| Crystal | Symmetry | System | Method | Remark | Result | lab value |
|---|---|---|---|---|---|---|
| Fe10GaB3 | Fm-3m | - | phonons alone in PBEsol, with the spins held in order, at 300 K | - | phonon-limited electron mean free path at room temperature 3.5 nm; phonon-limited electrical resistivity at room temperature 120.79 μΩ cm | - |
| lithium mercury tin telluride Li2HgSnTe4 | #121 | - | r2SCAN | - | E<sub>f</sub> -0.58 eV/atom | - |
| Ba<sub>3</sub>Nb<sub>4</sub>O<sub>12</sub> | Im-3m, no. 229 | - | r2SCAN | - | optical transmission window width above the lowest-energy plasmon 2.18 eV; energy width of the hyperbolic regime 0.00 eV; CIE 1976 a,b chroma 23; perceptual lightness L* 22; red–green coordinate a* -5; b* value -23 | - |
| YAlSe<sub>3</sub> | R3m, no. 160 | - | r2SCAN | - | electronic contribution to the dielectric constant from r2SCAN 6.05 | - |
| Al<sub>4</sub>Se<sub>3</sub>(101) surface | Pnnm, no. 58 | - | r2SCAN+rVV10 | perhaps lowered by a distortion | γ<sub>surf</sub> 0.37 J/m2 | - |
| Dy<sub>9</sub>Al<sub>5</sub>S<sub>21</sub> | R3, no. 146 | wavelength: 270, thickness: 2000, diameter: 80, bias: 5, gap: HSE06, bands: semilocal | a photodiode's simulation (drift-diffusion, with HSE06's gap and AMSET on r2SCAN's bands) | - | photodetector bandwidth 1.14 GHz; photodiode quantum efficiency (QE) at 270 nm 100 %; bandwidth-efficiency product 1.14 GHz; photodiode saturation current density 121.4 A/cm² | - |
| AgIn<sub>2</sub>AsS<sub>2</sub> | Cc, no. 9 | - | HSE06 | - | calculated E<sub>g</sub> (direct) 0.93 eV | - |
| La<sub>2</sub>YSb<sub>2</sub> | P4/mbm, no. 127 | - | PBEsol | - | calculated energy band gap 0.00 eV | - |
| GaGeTe | R-3m | - | r2SCAN+D4 | - | lattice thermal conductivity κ<sub>a</sub> at room temperature from r2SCAN BTE calculations 20.57 W m⁻¹ K⁻¹; κ<sub>lat</sub>,b (300 K, BTE, r2SCAN) 20.57 W m⁻¹ K⁻¹; κ<sub>ph</sub> ∥ c (300 K, BTE, r2SCAN) 1.70 W m⁻¹ K⁻¹; r2SCAN BTE 4ph share of heat-carrying phonon scattering at room temperature 8.3 %; phonon mean free path at which the normalized cumulative κ<sub>L</sub> reaches 0.5 (BTE with r2SCAN, T = 300 K) 111.3 nm; directionally averaged lattice thermal conductivity κ<sub>l</sub> at room temperature for a monoisotopic composition (Peierls–Boltzmann equation, r2SCAN) 15.21 W m⁻¹ K⁻¹ | - |
| Ca3PbSe4 | Pm-3m | - | strained cells' levels (r2SCAN, without spin-orbit coupling) | - | conduction-band deformation potential 3.1 eV | - |
| CaV4Se8 | F-43m | - | r2SCAN | - | calculated energy band gap 0.58 eV | - |
| Ga<sub>5</sub>As<sub>3</sub>Te<sub>3</sub> | Cm, no. 8 | - | r2SCAN+rVV10 | - | mean atomic volume 26.0 Å3/atom | - |
| V | Pm-3n, no. 223 | - | r2SCAN+rVV10 | - | mass density 6.31 g/cm3; energy relative to competing phases 43 meV/atom; cohesion energy 4.89 eV/atom; N(E<sub>F</sub>) 0.76 per eV per atom | V (Im-3m): cohesive energy 123 kcal/mol (298 K); V (cubic, Im-3m): density 6 g/cm³ |
| double perovskite Sr<sub>2</sub>NiUO<sub>6</sub> | - | - | r2SCAN+U | - | elastic shear modulus 53 GPa; modulus of elasticity 140 GPa | - |
| NaYS2 | R-3m | - | r2SCAN+rVV10 | - | magnetic moment per atom 0.00 μB/atom | - |
| CaMoO<sub>4</sub> | C2/m, no. 12 | - | HSE06 | - | calculated energy band gap 5.67 eV | CaMoO4 (I41/a): band gap 3.87 eV (powder, optical band gap) |
| CuHg<sub>3</sub>Se<sub>4</sub> | I-42m, no. 121 | gap: HSE06 | Meep, on r2SCAN | - | reticle-induced offset in best focus between two pitches 6.6 nm; dense-line contrast of the mask 99.5 % | - |
| Mg<sub>3</sub>MoO<sub>6</sub> | R3, no. 146 | - | HSE06 | - | calculated energy band gap 3.99 eV | - |
| wolframite-type manganese tungsten oxide | - | - | r2SCAN+U with independent particles and r2SCAN+U's gap | - | variation of the optical absorption onset with polarisation 0.15 eV; independent-particle electronic dielectric constant 5.53; α at λ = 589 nm 0.00 per μm; photovoltaic efficiency limit for an absorber thickness of 30 nm 4.5 % | electronic permittivity 5.59 (monoclinic wolframite-type, single crystal, along a, 10 K, polarized infrared reflectivity) |
| Ti<sub>5</sub>Te<sub>4</sub>(110) surface | I4/m, no. 87 | - | r2SCAN+rVV10 | - | work function φ 3.96 eV | - |
| Sc<sub>7</sub>Al<sub>3</sub>(100) surface | Cmmm, no. 65 | - | r2SCAN | - | work function φ 3.36 eV | - |
| Sr<sub>2</sub>MnTeO<sub>6</sub>(012) surface | P2<sub>1</sub>/c, no. 14 | - | r2SCAN | may be polar | γ<sub>surf</sub> 1.12 J/m2 | - |
| Fe<sub>7</sub>Co<sub>2</sub> | P-3m1, no. 164 | - | r2SCAN | - | maximum local magnetic moment 2.89 Bohr magnetons; J<sub>s</sub> 2.49 T; unsigned degree of spin polarisation at E<sub>F</sub> 23 %; ferromagnetic stabilization energy relative to the lowest competing magnetic order 150 meV per magnetic atom | - |
| AgMg<sub>2</sub>InTe<sub>4</sub> | I-42m, no. 121 | temperature: 300 | HSE06 | - | highest principal lattice thermal conductivity at room temperature from the Peierls–Boltzmann equation with the HSE06 hybrid functional 3.29 W m⁻¹ K⁻¹; orientation-averaged phonon thermal conductivity at room temperature excluding phonon-isotope scattering (BTE with the HSE06 hybrid functional) 3.31 W m⁻¹ K⁻¹; HSE06-BTE ratio of four-phonon to total scattering for heat-conducting modes at room temperature 25.7 %; mean free path above which phonons carry half of the heat at room temperature (Boltzmann transport, HSE06) 118.9 nm; a-axis lattice thermal conductivity at room temperature (BTE, HSE06) 3.29 W m⁻¹ K⁻¹; HSE06 phonon thermal conductivity in the b direction at room temperature from Boltzmann transport theory 3.29 W m⁻¹ K⁻¹ | - |